NbBr4 (C2/m): calculated and measured properties

Volume: calculated: HSE06+D3 27.63 Å³/atom; optB86b-vdW 28.67 Å³/atom; PBE+D3 28.71 Å³/atom; rev-vdW-DF2 28.92 Å³/atom; DFT-r2SCAN 30.96 Å³/atom; r2SCAN+rVV10 28.7 Å³/atom; DFT (LDA) 26.07 Å³/atom; r2SCAN+D3(BJ)-ATM 29.33 Å³/atom; PBE+D3(BJ) 28.71 Å³/atom; r2SCAN+D4 29.58 Å³/atom; vdW-DF-cx 27.1 Å³/atom; r2SCAN+D3(BJ) 28.85 Å³/atom; PET-MAD-S 1.6+D3(BJ) (machine-learned potential) 28.93 Å³/atom | lab: 28.93 Å³/atom (298 K, diffraction)